DFT results

Mn substituting for Ru in TaRuSb (space group F-43m) (1 in 8) was studied in PBE0, where its computed widest gap in the density of states around E_F equals 0.460 eV, its computed energy gap between occupied and unoccupied states equals 0.000 eV, its total spin magnetic moment of the cell equals 1 μB and its maximum local spin moment equals 2.247 μB. Within DFT (PBE), a neutral C monovacancy (VC) in SiC (space group No. 44) (under +2.25% of biaxial strain in the (110) plane, 32-atom cell, Si-rich) is found to have a formation energy E_f of 3.72 eV. Within DFT (r2SCAN), a (110) film of Cu (about 9 Å thick, with Ni for the outermost Cu) (remark: doubtful) is found to have a DOS within ~0.2 eV of E_F of 0.847 states/eV per atom. The (1 0 0) surface of rammelsbergite (NiAs2) (space group No. 58) (4.7 Å film) was studied in DFT-LDA, where its nearest-neighbor distance averaged over all atoms equals 2.222 Å, its height difference between the highest and lowest nuclei in the film equals 4.084 Å and its shortest interatomic distance equals 2.208 Å. The (100) surface of gamma-TiCu (space group P4/nmm) (7.8 Å film) was studied in EAM (force field), where its surface energy per unit area equals 1.69 J/m^2. Within LAK, Ru3IrO8 (space group No. 47) is found to have a DOS within ~0.4 eV of E_F of 0.505 states/eV per atom. Cd4Ca4As3PCl4 (space group No. 187) was studied in DFT (PBE), where its density equals 3.612 g/cm^3, its nearest-neighbor distance averaged over all atoms equals 2.694 Å, its lattice parameter a equals 9.393 Å, its c equals 6.062 Å, its As–neighbour distance averaged over the 5 closest atoms equals 2.853 Å and its P–neighbour distance averaged over the 5 closest atoms equals 2.798 Å. A (001) film of AgCu (about 9 Å thick, with Ir for the outermost Ag) was studied in optB86b-vdW, where its vacuum work function equals 5.58 eV. A 2D form of TiOBr (space group No. 59) (1 layer) was studied in SevenNet-0 (machine-learned potential) (remark: doubtful: it includes the strain energy of another functional's geometry), where its ΔE_f equals -2.22 eV atom⁻¹. Within PBE+D3(BJ), a 2D form of rhombohedral BiI3 (2 layers) is found to have an ionization energy of 6.37 eV. In the lab, BiI3 (R-3) shows an ionisation energy of 6.3 eV (film, ultraviolet photoelectron spectroscopy). RbKPtCl6 (space group F-43m) was studied in PET-OMat-S (machine-learned potential), where its ΔE_f equals -1.42 eV atom⁻¹. MoSiC2 (space group No. 186) was studied in DFT (PBE) (remark: doubtful: the average over energy may be far from the value at the Fermi level itself, and can even change the other way), where its DOS within ~0.4 eV of E_F equals 0.462 states/eV per atom. the (11-20) NbSiC2 surface (space group No. 156) (6.4 Å film) was studied in DFT (PBEsol), where its vacuum work function equals 4.07 eV. Within PET-MAD-S 1.6 (machine-learned potential), InBGaAl2P5 (space group No. 160) is found to have an incompressibility of 85 GPa. Within DFT-LDA, a 2D form of WSSe (space group No. 160) (2 layers) (remark: doubtful) is found to have a CBM depth below vacuum of 3.55 eV. The (110) surface of chalcopyrite MgSiP2 (space group I-42d) (4.1 Å film) was studied in HSE06@PBE, where its computed lowest direct bandgap equals 2.322 eV. As measured, bulk MgSiP2 (chalcopyrite, I-42d) has a band gap of 2.03 eV (298 K, pseudodirect, E perpendicular to c, photoconductivity).